Calculated properties

We ran DFT-r2SCAN on NaH2N (space group Pmmn) and found that its frequency of the highest optical mode at Γ in the computed cell is 3454 cm^-1.
We ran DFT-PBEsol on Zn5S2Se2Te (space group R3m) (+1.5% biaxial strain in the (10-10) plane) (remark: doubtful: the gap is so narrow that the bands may be crossed or inverted) and found that its calculated energy band gap is 0.06 eV.
We ran DFT-PBEsol on ZrRuGa (space group Imma) and found that its lowest ω_opt(Γ) (< 0 if imaginary) is -69.87 cm^-1.
When GeSn4C (space group Cm) (at 1.5 GPa) is calculated with DFT-HSE06, the mean atomic volume is 24.9 Å³ per atom.
Experiment gives CsAlO2 (Fd-3m) a volume of 16.60 Å³/atom (diffraction). When CsAlO2 (space group I41/amd) is calculated with MACE-MPA-0 (machine-learned potential), the mean atomic volume is 17.3 Å³ per atom.
We ran DFT-HSE06 on InGa3As2Sb2 (space group Amm2) and found that its heat of formation is -0.29 eV atom⁻¹.
Experimentally, unstrained SnSe2 (P-3m1) has a volume of 25.73 Å³/atom (diffraction). We ran PET-OMat-S+D3(BJ) (machine-learned potential) on CdI2-type SnSe2 (+3% uniaxial strain along [11-20]) (remark: doubtful: it relaxed to a cell whose proportions differ from the given one's by over 8%) and found that its mean atomic volume is 25.4 Å³ per atom.
When Zr6RhNi (space group Pm-3) is calculated with DFT-r2SCAN, the heat of formation is -0.19 eV atom⁻¹.
When Ti3GaC2 MAX phase is calculated with PET-MAD-S 1.6 (machine-learned potential), the c44 is 122.8 GPa, the Poisson's ratio (Voigt–Reuss–Hill average) is 0.206, the longitudinal sound velocity v_l (polycrystalline) is 7.685 km s⁻¹, the transverse elastic wave velocity in the polycrystal is 4.675 km s⁻¹ and the Debye temperature Θ_D from the average sound velocity is 661.2 K.
When BeGeN2 (space group I-42d) is calculated with PET-MAD-S 1.6 (machine-learned potential), the mean atomic volume is 9.2 Å³ per atom.
We ran DFT-HSE06 on CrC2 (space group P6/mmm) (on the lattice of CrB2) and found that its density of states within about 0.2 eV of the Fermi energy is 0.323 states/eV per atom, its spin polarisation of the electronic states near the Fermi level is -0.05 % and its max. atomic spin moment m_s is 3.086 Bohr magnetons.
When Nb5Pt (space group Cmmm) is calculated with DFT-PBEsol, the mean atomic volume is 17.0 Å³ per atom.